First-principles data

La8Sb3As2S3 [C2/m], +1% uniaxial strain along [001], other dimensions held by HSE06 => calculated band gap 0.00 eV
rhombohedral Rb$_{4}$TlH$_{5}$ (rubidium thallium hydride) [R$\bar{3}$m, no. 166] by vdW-DF2 => orientationally averaged effective hole mass (harmonic average) 0.882 mₑ
monoclinic C$_{13}$H$_{10}$N$_{4}$S$_{5}$ [C2, no. 5] by rVV10 => calculated band gap 0.45 eV
TiAl7 [Fm-3m], +1% biaxial strain in the (001) plane by r²SCAN => cell volume per atom 16.0 Å³/atom
trigonal Sr$_{3}$ZnTaNbO$_{9}$ [P3m1, no. 156] by LDA (remark: doubtful: it includes the strain energy of another functional's geometry) => enthalpy of formation -3.14 eV atom⁻¹
tetragonal strontium metatantalate (SrTa$_{2}$O$_{6}$) [P4/mmm, no. 123] by TPSS => median ħω of optical transitions 6.276 eV
tetragonal PtCu$_{2}$Al$_{3}$ intermetallic [P4/mmm, no. 123] by optB88-vdW (remark: doubtful: it includes the strain energy of another functional's geometry) => enthalpy of formation -0.43 eV atom⁻¹
Rb2TlAs [Amm2] by SevenNet-0 (machine-learned potential) => compression modulus 11 GPa
rhombohedral CdZn$_{3}$S$_{3}$Te [R3m, no. 160] by LDA => enthalpy of formation -0.59 eV atom⁻¹
monoclinic ordered Sn$_{0.375}$Ge$_{0.625}$Se [Cm, no. 8], ordered, space group Cm, 75% unlike pairs by LDA (remark: doubtful: it includes the strain energy of another functional's geometry) => enthalpy of formation -0.31 eV atom⁻¹
beta-acetonitrile (C$_{2}$H$_{3}$N) by HSE06+D3 => cell volume per atom 10.1 Å³/atom [lab value: volume = 10.74 Å³/atom (206 K, diffraction)]
rhombohedral Y$_{5}$N (yttrium nitride) [R$\bar{3}$m, no. 166] by optPBE-vdW => electronic density of states near the Fermi level (within about 0.2 eV) 1.052 states/eV per atom
monoclinic tantalum pentoxide (Ta$_{2}$O$_{5}$) [C2/m, no. 12], +1.2% [100] uniaxial strain by DD-r²SCANH => calculated min. direct gap 5.945 eV [lab value: unstrained Ta2O5 (Amm2): band gap = 4.0 eV (powder, diffuse reflectance)]
rhombohedral H$_{4}$MnP$_{3}$NS$_{6}$ [R3, no. 146] by HSE06 => cell volume per atom 18.1 Å³/atom
Mg3STe2 [P3m1] by PBEsol => softest optical mode frequency at q = 0 (negative if unstable) 23.25 cm-1, average high-frequency dielectric constant 5.260, long-wavelength refractive index n$_{∞}$ averaged over polarisation directions 2.293
trigonal triuranium octoxide (U$_{3}$O$_{8}$) [P$\bar{3}$1m, no. 162] by PBEsol+U+SOC (remark: doubtful) => electronic density of states near the Fermi level (within about 0.4 eV) 0.306 states/eV per atom
monoclinic C$_{5}$H$_{10}$F$_{6}$N$_{2}$O$_{4}$S$_{2}$ [P2$_{1}$/c, no. 14] by HSE06+D3(BJ) => calculated min. direct gap 7.615 eV
monoclinic SrCaAgMg intermetallic [Cm, no. 8] by HSE06 => calculated band gap 0.00 eV
tetragonal TaAlW$_{2}$Mo$_{2}$ intermetallic [I4/mmm, no. 139] by EAM (force field) => cell volume per atom 16.5 Å³/atom
monoclinic MnPt$_{2}$Pd$_{8}$ intermetallic [C2/m, no. 12], spin-unpolarized by r²SCAN => cell volume per atom 14.6 Å³/atom
Pt2Ge3Se5 [R-3m], at 12 GPa by HSE06 => calculated band gap 0.00 eV
HfSiC2 [R3m], +1.5% uniaxial strain along [0001] by PET-OMAD-S (machine-learned potential) => cell volume per atom 13.1 Å³/atom
monoclinic AlGaSSe$_{2}$ [Cc, no. 9] by r²SCAN => cell volume per atom 24.3 Å³/atom
orthorhombic Hf$_{4}$CO [Pmmm, no. 47] by MACE-MPA-0 (machine-learned potential) => enthalpy of formation -1.27 eV atom⁻¹
tetragonal Hf$_{2}$Ta$_{5}$ intermetallic [I4/mmm, no. 139] by GAM => electronic density of states near the Fermi level (within about 0.2 eV) 1.520 states/eV per atom
triclinic C$_{6}$H$_{8}$O$_{4}$ [P1, no. 1], (010) biaxial strain, ε = +2.4% by rVV10 (remark: doubtful) => orientationally averaged effective hole mass (harmonic average) 4.529 mₑ
orthorhombic lead scandium tantalate (Pb$_{2}$ScTaO$_{6}$) [Pmm2, no. 25] by r²SCAN => ρ$_{calc}$ 8.850 g/cm^3, average nearest-neighbour interatomic distance 2.050 Å, unit-cell parameter a 4.024 Å, lattice constant b 8.140 Å, c-axis lattice parameter 4.218 Å, mean bond length between the Sc site and its 6 nearest neighbours 2.098 Å
rhombohedral NaScTi$_{2}$O$_{6}$ (sodium scandium titanium oxide) [R3, no. 146], keeping the NaScPb$_{2}$O$_{6}$ lattice by TASK (remark: doubtful) => orientationally averaged effective hole mass (harmonic average) 6.792 mₑ
Au3Cu7 [C2/m] by vdW-DF3-opt2 => electronic density of states near the Fermi level (within about 0.2 eV) 0.284 states/eV per atom
Na2LaInSe4 [P2/m], on the lattice of Na2LaBiSe4 by r²SCAN0 => calculated min. direct gap 2.206 eV
triclinic C$_{12}$H$_{10}$Cl$_{2}$ZnN$_{2}$O$_{4}$ [P$\bar{1}$, no. 2] by r²SCAN => average high-frequency dielectric constant 2.988, long-wavelength refractive index n$_{∞}$ averaged over polarisation directions 1.728
trigonal Ti$_{2}$MoS$_{2}$Se$_{4}$ [P3m1, no. 156] by r²SCAN+rVV10 => enthalpy of formation -1.07 eV atom⁻¹